Simulation summary

formula  space group  system  theory  remark  total magnetic moment per atom [μ_B/atom]  expt.
rhombohedral NaMoCl6  R-3, rhombohedral  +1% uniaxial strain along [0001]  r2SCAN meta-GGA  -  0.12  -
tetragonal Cr2IrAu5  I4/mmm, tetragonal  -  OFR2  -  1.00  -
monoclinic CaEuSn4  P2/m, monoclinic  -  DFT (PBEsol)  -  1.17  -
trigonal TiPtS2Te2  P3m1, trigonal  -  MVS  -  0.03  -
tetragonal YTiCu2  P4/mmm, tetragonal  -  r2SCAN meta-GGA  -  0.19  -
cubic MnCo3  Pm-3m, cubic  -  HSE06 hybrid DFT  -  2.40  Co0.75Mn0.25 (alloy, Fm-3m): saturation moment per atom = 0.5 μB (magnetisation)
VSn2Se4Te2  C2/m  -  SCAN+rVV10  not the ground state  0.24  -
tetragonal CaCrMnP2  I-4m2, tetragonal  -  DFT (PBEsol)  -  0.60  -
rhombohedral NiPtBr6  R-3, rhombohedral  -  PBEsol+SOC  not the ground state  0.25  -
tetragonal PdCo8  I4/mmm, tetragonal  +2% biaxial strain in the (001) plane  HSE06 hybrid DFT  doubtful: it relaxed to a cell whose proportions differ from the given one's by over 8%  1.83  -
hexagonal CsVCl3  P63/mmc  -  WC  not the ground state  0.60  -
orthorhombic CoPt  Pmma, orthorhombic  -  AM05+SOC  not the ground state  0.00  CoPt (tetragonal, P4/mmm): saturation moment per atom = 1.18 μB (low temperature)